Calculated properties

hcp Ru in P63/mmc, +0.8% biaxial strain in the (0001) plane
functional: GFN1-xTB (tight binding)
atomic volume: 14.2 Å^3/atom
lab value: unstrained Ru (P63/mmc): volume = 13.55 Å³/atom (diffraction)

InSeI in P3m1, on the lattice of InSeBr
functional: HSEsol
CBM effective mass: 0.34 m₀

C16H10HgN4O2 in P-1
functional: TASK
directionally averaged hole effective mass (harmonic mean): 1.848 m₀

Y4NO3 in Pm-3m
functional: PBEsol
formation energy: -2.73 eV per atom

NbAg4 in R-3m
functional: r2SCAN-L
near-Fermi-level density of states (DOS, window half-width ≈ 0.2 eV): 0.526 states/eV per atom

CaHfN2 in I41/amd
functional: HSE06
formation energy: -1.53 eV per atom

hexagonal close-packed Al, -1.6% uniaxial strain along [0001]
functional: r2SCAN
near-Fermi-level density of states (DOS, window half-width ≈ 0.2 eV): 0.389 states/eV per atom
mean magnitude of the group velocity on the Fermi surface: 14.91 10⁵ m/s

SrSiNbVO8 in P3
functional: HSE06
remark: doubtful: it includes the strain energy of another functional's geometry
formation energy: -2.76 eV per atom

Ba2Nb5O9 in P4/mmm
functional: r2SCAN
near-Fermi-level density of states (DOS, window half-width ≈ 0.4 eV): 0.176 states/eV per atom

ZrNbSe4 in P2/m, +3% uniaxial strain along [001]
functional: v2-sregTM
near-Fermi-level density of states (DOS, window half-width ≈ 0.2 eV): 0.471 states/eV per atom

MnCoP in P4/nmm
functional: MACE-MPA-0 (machine-learned potential)
bulk modulus: 138 GPa

Sc3GaN4 in P-6m2
functional: MACE-MPA-0 (machine-learned potential)
formation energy: -1.44 eV per atom

InSb in P-6m2
functional: r2SCAN
atomic volume: 27.0 Å^3/atom
lab value: InSb (F-43m): volume = 33.85 Å³/atom (diffraction)

BeCd5Te6 in P3m1
functional: LDA
CBM effective mass: 0.07 m₀

Sn2S3Se in P1
functional: rev-vdW-DF2
ΔE vs. P-1 order: 1.958 meV per atom

CsCl-type TiIr
functional: r2SCAN
lattice constant a: 3.107 Å
theoretical density: 13.29 g cm⁻³
average nearest-neighbor distance ⟨dNN⟩: 2.691 Å
shortest Ir–X distance (X in the first shell): 2.691 Å
maximum first-shell Ir–neighbour separation r_max: 2.691 Å

Mg2Au2Ga in Immm
functional: TM
remark: doubtful: it includes the strain energy of another functional's geometry
formation energy: -0.34 eV per atom

In4Te2SeS in R3m, +1.5% biaxial strain in the (0001) plane
functional: vdW-DF3-opt1
strain energy per atom: 2.441 meV per atom
average in-plane stress (σxx + σyy)/2 (tensile > 0): 0.873 GPa

VCo4Ga3 in Cmcm, at 2.5 GPa
functional: optPBE-vdW
near-Fermi-level density of states (DOS, window half-width ≈ 0.4 eV): 0.743 states/eV per atom
spin polarization around the Fermi energy: 29.21 %
largest single-site spin moment (m_max): 0.523 Bohr magnetons

L10 CoPt in P4/mmm, -0.75% biaxial strain in the (001) plane
functional: WC
near-Fermi-level density of states (DOS, window half-width ≈ 0.2 eV): 1.046 states/eV per atom
mean magnitude of the group velocity on the Fermi surface: 3.983 10⁵ m/s
spin polarization around the Fermi energy: -60.88 %
largest single-site spin moment (m_max): 1.796 Bohr magnetons
lab value: CoPt (P4/mmm): ordered moment = 1.7 μB (for Co, on a powder)

FeMnPt3Ni in P4mm
functional: WC
remark: not the ground state
magnetic moment: 1.31 Bohr magnetons per atom

Zr2Ti2Ru3N7 in R3m
functional: PBEsol
near-Fermi-level density of states (DOS, window half-width ≈ 0.4 eV): 0.363 states/eV per atom

In3GaP2Sb2 in Cm
functional: PET-MAD-S 1.6+D3(BJ) (machine-learned potential)
bulk modulus: 55 GPa

MgPb3Se4 in P-43m
functional: PBEsol
remark: without LO-TO splitting
highest Γ-point phonon frequency: 230 1/cm